DFT results

- PtAg4AlO2 (No. 164): linear response in PBEsol electron-phonon coupling constant λ 0.16
- Na3Sm2(BO3)3 (No. 46): DFT (r2SCAN) static ε_r 14
- Mg2SiO4 (No. 36): hybrid DFT (HSE06) V/N 9 A^3/atom; vs experiment: Mg2SiO4 (Pnma): volume 10.37 Å³/atom (diffraction)
- Ag3F2 (R32): DFT (r2SCAN) ΔH_f -0.7 eV atom⁻¹
- NaTbW2O8 (No. 1): hybrid DFT (HSE06) (remark: 4f levels left out) calculated E_g 5.0 eV
- Zr2Ge (No. 140): DFT (r2SCAN) calculated E_g 0.0 eV
- Hg3AsSe4Br (No. 186): r2SCAN+rVV10 calculated Kane energy at the minimum direct band gap 5.92 eV
- LaRhIn2 (Cmcm): DFT (r2SCAN) ΔH_f -0.8 eV atom⁻¹
- Sr2BiSbO6 (No. 14), temperature: 300: DFT (r2SCAN) lattice contribution to the thermal conductivity at 300 K, maximized over direction (Boltzmann equation, r2SCAN functional) 1.94 W/m·K, isotopically pure average lattice thermal conductivity at 300 K (r2SCAN, BTE) 1.86 W/m·K, mean relative phonon linewidth at 300 K (r2SCAN) 5.0 %, r2SCAN coherence fraction κ_C/(κ_P + κ_C) at 300 K 28 %, four-phonon contribution to the total scattering rate of heat-carrying phonons at 300 K (BTE, r2SCAN) 14 %, phonon MFP at 50% of cumulative κ_L at 300 K from the Boltzmann transport equation with r2SCAN 3.8 nm
- Li2MgSiS4 (No. 62): DFT (r2SCAN) magnetization M 0.0 μ_B/atom
- KLi2As (No. 59): DFT (r2SCAN) maximum zone-center phonon frequency without the nonanalytic correction 449 cm-1, ν (strongest Raman line) 289 cm-1, Raman scattering efficiency of the strongest peak above 50 cm⁻¹ 1478.7 10⁻⁹ per cm and steradian, total Raman scattering efficiency above 50 cm⁻¹ (excluding LO modes) 2771.8 10⁻⁹ per cm and steradian, integrated intensity of the dominant Raman line normalised to the sum over all lines above 50 cm⁻¹ (LO lines excluded) 53 %
- Rb2TaNbO6 (R3m): DFT (r2SCAN) V/N 13 A^3/atom